DFT results

crystal  space group  system  theory  cell volume per atom [A^3/atom]  lab value
AcPd₃Au₂  P6/mmm  spin-unpolarized  r²SCAN+rVV10  20  -
yttrium(III) bromide (YBr₃)  R3̄  -  HSE06+D3  33  -
Sr₄FeO₅  Pmmm  -  r2SCAN  16  -
Na₂CdS₂  P2/m  -  r²SCAN+rVV10  22  -
CuGaSi2N4  I-4  -  r²SCANh  10  -
Ca5SiAs2  Cmcm  -  r2SCAN  27  -
BaBeSi₂Te₆  P1  -  HSEsol  32  -
CsCaIBr₂  P4/mmm  -  PBE  42  -
Pt6Be2Al7  P-3m1  -  r2SCAN  15  -
Li₅CSe₂  C2/m  -  PBEsol  16  -
Nb₅C₄  P3̄m1  spin-unpolarized  PBE  12  -
TiTa₂S₆  P3̄1m  -  r²SCAN+rVV10  19  -
Zr5Co4Sb5  I-4m2  -  r2SCAN  20  -
LuFe2Si2  I4/mmm  -  r2SCAN  15  -
AgWF₈  P2₁/m  -  r²SCAN+U  15  -
barium digermanide (BaGe₂)  Imma  -  r2SCAN  28  BaGe2 (I41/amd): volume 27.93 Å³/atom (diffraction)
Ni₃GeTe₂  P6₃/mmc  -  PBE  19  -
GdPt₈  I4/mmm  -  PBE  17  -
CsAu3Se2  P-3m1  -  HSE06  34  volume 29.64 Å³/atom (diffraction)
Sc₂TeCl₄  C2/c  spin-unpolarized  r²SCAN+U+rVV10  29  -
TiSnF₈  Pc  -  r²SCAN+rVV10  13  -
YFeGeSi  Cmcm  -  r2SCAN  17  -
Mn₃Rh₃Ir₂  Cmmm  -  r2SCAN  14  -
SnF₃  Fm3̄m  -  PBE  21  -
EuSF  P4/nmm  -  r2SCAN  18  -
NaV₂HSe₂  C2/m  -  HSE06  18  -
Gd₃PdAl₅  P6̄2m  -  PBE  21  -
Sc₂NiSn₆  Cmmm  -  r2SCAN  22  -
cesium manganese trichloride (CsMnCl₃)  R3̄m  -  r²SCAN+rVV10  27  volume 27.94 Å³/atom (diffraction)
Cs5MnSe4  I-4  -  PBE  44  -
NiFe₅O₆F₂  R3̄m  -  r2SCAN  11  -
Na₅(BF₄)₂F₃  P3  -  r2SCAN  13  -